Simulation summary

| Compound | Space group | Case | Theory | Remark | Result | expt. |
|---|---|---|---|---|---|---|
| hexagonal Sr2PdLiAs2 | P-6m2, No. 187 | +0.5% uniaxial deformation along [010] | r2SCAN | - | lattice constant c 8.631 Å; density 5.126 g/cm³; mean distance to the nearest neighbour 2.769 Å; shortest distance from As to its first shell of neighbours 2.512 Å; longest distance from As to its first shell of neighbours 2.519 Å; mean transverse strain -0.126 % | - |
| monoclinic HgN6 | P21/c, No. 14 | -1.5% isotropic strain within the (100) plane | rev-vdW-DF2 | - | longest distance from N to its first shell of neighbours 1.230 Å; strain normal to the (100) plane 1.223 % | - |
| monoclinic La3Fe2Ge4 | C2/m, No. 12 | shear strain of +1.2% between the [100] and [010] directions | PBEsol+DMFT | - | calculated band gap 0.00 eV | - |
| tetragonal Ta8Si | I4/mmm, No. 139 | - | PBEsol | doubtful: the cell is unstable against strain in DFT | elastic constant C11 194.6 GPa; elastic constant C12 262.3 GPa; elastic constant C13 168.0 GPa; elastic constant C33 272.9 GPa; elastic constant C44 89.75 GPa | - |
| LaBi | Fm-3m | - | HSE06 | - | density of states within about 0.4 eV of the Fermi level 0.113 states/eV per atom | - |
| monoclinic Sr2CuSb2O8 | C2/m, No. 12 | - | optB88-vdW | - | volume 17.3 Å³ per atom | - |
| orthorhombic Pd2AgCu3 | Fddd, No. 70 | - | EAM (force field) | - | lowest optical phonon at the zone centre (negative if imaginary) 43.47 cm⁻¹ | - |
| rhombohedral InCuS | R-3m, No. 166 | - | vdW-DF2 | doubtful: the average over energy may be far from the value at the Fermi level itself, and can even change the other way | density of states within about 0.4 eV of the Fermi level 0.275 states/eV per atom | - |
| LaAg5Se4 | C2/m | -1.6% biaxial strain in the (100) plane | PBEsol | - | volume 22.9 Å³ per atom | - |
| tetragonal BeCdGe2As4 | I-4, No. 82 | - | EV93 | - | hole mass (harmonic mean over directions) 0.143 m_e | - |
| monoclinic C10H4N4S4 | P21/c, No. 14 | at p = 6 GPa | r2SCAN+D3(BJ) | - | calculated band gap 1.29 eV | C10H4N4S4 (P21/c) at ambient pressure: optical gap 2.61 eV (powder, diffuse reflectance) |
| tetragonal Rh2Ni3 | I4/mmm, No. 139 | - | revTPSS | - | net moment 0.72 μB per atom | - |